Simulation summary

Crystal	Symmetry	Case	Theory	Remark	Result	lab value
TiZrSi2O8	I-4	-	MACE-MPA-0 (machine-learned potential)	-	cell volume per atom 10 A^3/atom	-
Hf2SSe2Te	#156	ε_biax = +2.4% in the (0001) plane, all other strains zero	DFT-LDA	-	DOS within ~0.2 eV of EF 0.152 states/eV per atom	-
9R-barium manganite	#166	-	DFT (r2SCAN)	not the ground state	net magnetization 0.6 Bohr magnetons per atom	-
SnGe	F-43m	-	GFN1-xTB (tight binding)	-	cell volume per atom 28 A^3/atom	-
TaVS5	#6	-	DFT (PBE)	-	net magnetization 0.0 Bohr magnetons per atom	-
MgZnSn2O6	R3	+2% biaxial strain in the (11-20) plane	HSE06@PBE	-	computed energy band gap 3.4 eV	-
PtFeNi6	#225	(001) in-plane biaxial strain of +1.5%	LDA (VWN)	-	DOS within ~0.2 eV of EF 1.183 states/eV per atom; electron spin polarization in an energy window around EF -66.77 %; highest spin magnetic moment among all atomic sites 2.944 μ_B	-
TaNbRu2	#123	(001) in-plane biaxial strain of +1.6%	DFT (PBEsol)	-	cell volume per atom 16 A^3/atom	-
BiMnS3	#12	-	rev-vdW-DF2	-	cell volume per atom 22 A^3/atom	-
cubic gallium(III) phosphide	-	(001) in-plane biaxial strain of -2%	DFT (PBE)	without LO-TO splitting	ω_max(Γ) 355 cm⁻¹	unstrained GaP (zinc blende, F-43m): highest zone-centre phonon = 367 cm⁻¹ (Raman spectroscopy)
Cs2FI	#166	external pressure of 3 GPa	r2SCAN+D3(BJ)	-	computed energy band gap 4.2 eV	-
WMoS4	#187	+3.6% strain along the [0001] axis, no transverse cell relaxation	GFN1-xTB (tight binding)	doubtful: it relaxed to a cell whose proportions differ from the given one's by over 8%	strain energy 4.757 meV/atom; uniaxial stress σ (positive in tension) 2.176 GPa	-
HfZn3	#194	-	DFT (r2SCAN)	-	DOS within ~0.2 eV of EF 0.394 states/eV per atom	-
ZrTi2NbSi8	#6	+1% uniaxial deformation along [100]	DFT (r2SCAN)	-	DOS within ~0.4 eV of EF 0.330 states/eV per atom; strain energy 1.034 meV/atom; uniaxial stress σ (positive in tension) 2.115 GPa	-
h-boron nitride	#194	-1.6% uniaxial deformation along [1-100]	rVV10	-	cell volume per atom 9 A^3/atom	unstrained BN (P63/mmc): volume = 9.04 Å³/atom (diffraction)
MnPd2	#62	+1.5% uniaxial deformation along [001]	DFT-LDA	-	DOS within ~0.4 eV of EF 0.629 states/eV per atom; highest spin magnetic moment among all atomic sites 3.628 μ_B	unstrained MnPd2 (orthorhombic, Pnma): ordered moment = 4 μB (powder, for Mn, sample with 32 at% Mn, neutron diffraction)
InGaNAs	#160	-	PET-MAD-S 1.6 (machine-learned potential)	-	cell volume per atom 19 A^3/atom	-
thortveitite-type scandium disilicate	-	(001) in-plane biaxial strain of +1%	DFT (PBE)	-	cell volume per atom 12 A^3/atom	unstrained Sc2Si2O7 (C2/m): volume = 11.47 Å³/atom (diffraction)
Ga2BC2	#139	-	r2SCAN+SOC	-	DOS within ~0.2 eV of EF 0.145 states/eV per atom	-
TaNBr	#156	external pressure of 1.5 GPa	PBE+D3(BJ)	-	ΔV/V -2.569 %	-
B5P3As2	#160	-	DFT-LDA	-	minimum optical phonon frequency ω_min at the Γ point (imaginary modes negative) 109.0 cm⁻¹	-
B2 MgTl	Pm-3m	+1.5% biaxial strain in the (001) plane	DFT (PBEsol)	-	density ρ 7.913 g cm⁻³; mean nearest-neighbour distance 3.148 Å; shortest Mg–X distance (X in the first shell) 3.148 Å; longest Mg–X distance (X = first-shell neighbor) 3.148 Å; perpendicular strain ε⊥ along the (001) normal -1.507 %	-
Cu2NiSn	#216	-	DFT-LDA	-	heat of formation -0.1 eV/atom	Cu2NiSn (alloy, Fm-3m): formation enthalpy = -56.39 kJ/mol (298 K, tin solution drop calorimetry)
ZrMo3N4	P-3m1	at 9 GPa	DFT-LDA	-	DOS within ~0.2 eV of EF 0.372 states/eV per atom	-
TaNb3P4	C2	-	DFT (r2SCAN)	-	lattice constant a 4.716 Å; unit-cell parameter b 11.42 Å; c-axis length 4.718 Å; density ρ 7.630 g cm⁻³; mean nearest-neighbour distance 2.533 Å; β (conventional cell) 90.09 deg	-
CaGa5	#216	external pressure of 0.5 GPa	PET-MAD-S 1.6 (machine-learned potential)	-	cell volume per atom 20 A^3/atom	-
cubic aluminum antimonide	-	-	GW (G0W0 from PBE)	-	computed energy band gap 1.6 eV	band gap = 1.65 eV (300 K)
PbSi7C4Ge4	#156	external pressure of 5 GPa	DFT (PBEsol)	-	DOS within ~0.4 eV of EF 0.281 states/eV per atom	-
Ti2SeS	#44	(100) in-plane biaxial strain of -0.75%	GFN1-xTB (tight binding)	-	DOS within ~0.2 eV of EF 2.691 states/eV per atom; average Fermi velocity 0.524 10⁵ m/s; strain energy 0.803 meV/atom; mean in-plane stress σ∥ (positive = tensile) -1.210 GPa	-
Al2InGaO6	#187	-	DFT (PBE)	-	electron effective mass m* 0.26 m_0	-
clausthalite (lead(II) selenide)	-	-	rev-vdW-DF2	without LO-TO splitting	ω_max(Γ) 41 cm⁻¹	zone-centre TO phonon = 44 cm⁻¹ (NaCl type, 77 K)
SnSi7	P-43m	-	DFT (PBE)	-	computed smallest valence-to-conduction band gap at the same k-point 0.194 eV	-